First-principles data

compound & space group & case & method & result & expt. \\
\hline
cubic AgIn$_5$S$_8$ & F$\bar{4}$3m & - & Boltzmann equation in r²SCAN & coherence fraction κ$_C$/(κ$_P$ + κ$_C$) at 300 K from r2SCAN BTE calculations 10.92 %; lattice thermal conductivity anisotropy ratio κ$_{max}$/κ$_{min}$ at 300 K (BTE, r2SCAN) 1.00; 300 K lattice thermal conductivity (LTC) in the lowest-κ direction from r2SCAN Boltzmann transport calculations 2.30 W m-1 K-1; average phonon linewidth-to-frequency ratio at 300 K from the Boltzmann transport equation with r2SCAN 3.11 %; directionally averaged lattice thermal conductivity κ$_L$ at 300 K from the r2SCAN phonon BTE 2.30 W m-1 K-1 & AgIn5S8 (alloy, Fd-3m): thermal conductivity = 2.6 W/(m K) (300 K, absolute steady-state method) \\
cubic ThPtSn & F$\bar{4}$3m & temperature: 300, mass of: Pt, mass: 58.7 & Boltzmann equation in r²SCAN, with Pt's mass set to 58.7 & off-diagonal share of the phonon thermal conductivity at 300 K from r2SCAN Boltzmann transport with one atomic species assigned a different mass 1.13 %; four-phonon contribution to the total scattering rate of heat-carrying phonons at 300 K with one element's mass modified (BTE, r2SCAN) 7.0 %; Λ$_{50}$ at 300 K (phonon BTE, r2SCAN, mass of one element changed) 50.0 nm; r2SCAN phonon thermal conductivity in the a direction at 300 K from Boltzmann transport theory with one element's mass artificially altered 5.47 W m-1 K-1; b-direction κ$_{ph}$ at 300 K from the Peierls–Boltzmann equation at the r²SCAN level, with one element assigned a different atomic mass 5.47 W m-1 K-1; c-axis lattice thermal conductivity at 300 K from the Boltzmann transport equation in r2SCAN with the atomic mass of one element altered 5.47 W m-1 K-1 & - \\